Computed values

HSE06 hybrid DFT predicts that RhGeO4 (#65) (-1% uniaxial strain along [010]) has a volume of 9.7 Å³/atom.

Experimentally, AgGaTe2 (I-42d) has a volume of 29.51 Å³/atom (diffraction). PET-OMAD-S (machine-learned potential) gives chalcopyrite AgGaTe2 a volume of 30.0 Å³/atom.

DFT (PBEsol) gives V2NP (#194) a volume of 10.7 Å³/atom.

PET-OMat-S (machine-learned potential) gives NaLuTe2 (#164) a volume of 31.5 Å³/atom.

HSE06 hybrid DFT predicts that Ba4Po3Te (Pm-3m) has a volume of 45.7 Å³/atom.

MS-B86bl predicts that SnZr3CGe3 (P3m1) has a volume of 20.9 Å³/atom.

DFT (PBEsol) gives LaTiTaO6 (#163) (+0.5% biaxial strain in the (0001) plane) a volume of 13.4 Å³/atom.

DFT (PBEsol) predicts that YScAs2O8 (#119) has a volume of 12.3 Å³/atom.

DFT (PBEsol) predicts that NaCdPTe4 (#82) has a volume of 36.3 Å³/atom.

MACE-MPA-0 (machine-learned potential) gives CoZn (#221) a volume of 12.1 Å³/atom.

DFT (PBEsol) predicts that K2CaCdSb2 (#115) has a volume of 33.6 Å³/atom.

When YAl2Ge2 (P-3m1) is measured, the volume is 20.52 Å³/atom (diffraction). DFT (PBEsol) gives YAl2Ge2 (#164) a volume of 20.3 Å³/atom.